At the DFT-LDA level, ZnPtHf [Cmcm] shows a volume per atom of 16 Å^3/atom. At the HSE12s level, GaAg5Ca [I-4m2] shows a volume per atom of 20 Å^3/atom. According to GGA-PBEsol, MgHfPtZn [F-43m] (at 10 GPa) has a volume per atom of 16 Å^3/atom. According to r²SCAN-L, AgInSe2 [R-3m] has a volume per atom of 23 Å^3/atom. In experiments on AgInSe2 (I-42d), the volume is 27.27 Å³/atom (diffraction). At the GGA-PBEsol level, Ca2AsP3N8 [P1] shows a volume per atom of 12 Å^3/atom. According to DFT-LDA, Cd2Ga2S5 [P-3m1] has a volume per atom of 20 Å^3/atom. According to PET-OMAD-S (machine-learned potential), PtTa [P4/mmm] has a volume per atom of 16 Å^3/atom. At the r²SCAN level, Mg3ZrTi2N6 [C2/m] shows a volume per atom of 10 Å^3/atom. At the r²SCAN level, Cu2BeGeTeSe3 [P1] shows a volume per atom of 22 Å^3/atom. At the HSE level, AlK2F5 [P4/mmm] shows a volume per atom of 17 Å^3/atom. Measurements on AlK2F5 (P4/mmm) find a volume of 16.45 Å³/atom (diffraction). According to MS0, RuNb2Ti2 [R-3m] has a volume per atom of 16 Å^3/atom. At the r²SCAN level, IrMo2 [I4/mmm] shows a volume per atom of 15 Å^3/atom. According to r²SCAN+rVV10, Zn3MgS2Se2 [R3m] has a volume per atom of 22 Å^3/atom. At the DFT-LDA level, H4SnNCl3 [R3] (under 1.5 GPa) shows a volume per atom of 17 Å^3/atom. According to r²SCAN, D023 InPd3 ((100) biaxial strain, ε = +2%) has a volume per atom of 16 Å^3/atom. According to PET-OMAD-S (machine-learned potential), CaZr2Ir2 [Fmmm] has a volume per atom of 22 Å^3/atom.